Compound  Space group  System  lab value  Method  Remark  Result
Ga₄N₃As  Pmm2, No. 25  shear strain of +1.5% between the [010] and [100] directions  -  DFT (PBE)  -  ⟨dNN⟩ 2.052 Å; minimum distance from N to its nearest neighbors 1.977 Å; longest N–X distance (X = first-shell neighbor) 2.055 Å
ordered Hf₀.₅Zr₀.₅GeO₄  I4̄, No. 82  (001) in-plane biaxial strain of +0.8%  -  DFT (PBEsol)  doubtful  hole effective mass (harmonic mean over directions) 4.408 m₀
MgGeO₂  P4mm, No. 99  -  -  DFT-LDA  -  enthalpy of formation -1.8 eV per atom
Ta₂NbVO₁₀ (tantalum niobium vanadium oxide)  Pm, No. 6  -  -  DFT (PBE)  doubtful  electron band mass 3.94 m₀
wurtzite HgTe  P63mc  -  HgTe (F-43m): volume 33.70 Å³/atom (diffraction)  DFT (PBEsol)  -  cell volume per atom 35 Å³/atom
vacancy-ordered double perovskite Cs₂TeCl₆  -  (001) in-plane biaxial strain of +1%  -  DFT-LDA  -  electron band mass 0.64 m₀
ZrS₂ (zirconium sulfide)  -  2D form, uniaxial strain of +4.8% in the sheet plane, transverse to the shortest primitive vector  -  DFT-LDA  -  lowest ω_opt(Γ) (< 0 if imaginary) 141.7 1/cm
Sr2MgMoO6  I4/m  +2.4% uniaxial strain along [100]  unstrained Sr2MgMoO6 (I4/m): band gap 2.7 eV (powder, diffuse reflectance)  HSEsol  -  calculated E_gap 3.5 eV